Calculated properties

Ru₂CoNiSi₈ in Cm, +2% uniaxial deformation along [010]; PET-OMat-S (machine-learned potential); volume: 14.0 Å³ per atom
Hf₂ZrSnO₈ in P1, +1.6% uniaxial deformation along [001]; r2SCAN; volume: 11.8 Å³ per atom
CoPt₃Ge₄ in Pm, biaxially strained by +2.25% in the (001) plane; r2SCAN; volume: 15.8 Å³ per atom
TiMoAl2 in P3m1; PET-MAD-S 1.6 (machine-learned potential); volume: 16.0 Å³ per atom
GeV₂Te₄ in I4̄m2; PBEsol; volume: 24.9 Å³ per atom
TiIr3O8 in P2/m, +1% uniaxial strain along [001]; LDA; volume: 10.4 Å³ per atom
HfTa₃C₄ in Pm3̄m, biaxially strained by +3% in the (111) plane; PBE; volume: 12.0 Å³ per atom
high quartz (silicon dioxide); AM05; volume: 13.9 Å³ per atom [experiment: volume = 13.23 Å³/atom (diffraction)]
Al4PAs3 in P-43m, +1% uniaxial strain along [001]; GFN1-xTB (tight binding); volume: 21.6 Å³ per atom
Pb₆SSe₃Te₂ in Pm, -3% uniaxial deformation along [001]; PET-OMat-S (machine-learned potential); volume: 31.0 Å³ per atom
SnSiGeO6 in P2; rigid-ion Morse (force field); volume: 18.0 Å³ per atom
orthorhombic platinum silicide in Pnma, biaxially strained by -1% in the (001) plane; PBE; volume: 15.2 Å³ per atom [experiment: unstrained PtSi (Pnma): volume = 14.79 Å³/atom (diffraction)]
Au2PdInSn4 in P2/m; PBEsol; volume: 23.2 Å³ per atom
Sn₄Ge₂SeTe₅ in P3m1; PBEsol; volume: 28.6 Å³ per atom
cubic cadmium telluride; PET-OMAD-S (machine-learned potential); volume: 34.3 Å³ per atom [experiment: volume = 34.01 Å³/atom (diffraction)]
wurtzite GaN in P63mc, +1.5% biaxial strain in the (11-20) plane; GFN1-xTB (tight binding); volume: 13.2 Å³ per atom [experiment: unstrained GaN (P63mc): volume = 11.52 Å³/atom (diffraction)]
NaCl-type lanthanum phosphide; SevenNet-l3i5 (machine-learned potential); volume: 27.6 Å³ per atom [experiment: volume = 27.18 Å³/atom (diffraction)]
15R-ZnS in R3m; r2SCAN; volume: 19.6 Å³ per atom [experiment: volume = 19.85 Å³/atom (15-layer polytype, diffraction)]
Ga₂AlPAs₂ in P3m1; PBE; volume: 22.9 Å³ per atom
PdSn in Pm3̄m; PET-OMat-S (machine-learned potential); volume: 19.0 Å³ per atom [experiment: PdSn (Pnma): volume = 18.74 Å³/atom (diffraction)]
KLaZr₂O₆ in I4̄2m; PET-MAD-S 1.6 (machine-learned potential); volume: 13.8 Å³ per atom
InGa₂PSb₂ in I4̄m2; PET-MAD-S 1.6 (machine-learned potential); volume: 27.7 Å³ per atom
ZrWSe₃Te in P3m1; PBE+D3(BJ); volume: 22.6 Å³ per atom
Y₄PS₃ in Pm3̄m; PBEsol; volume: 20.7 Å³ per atom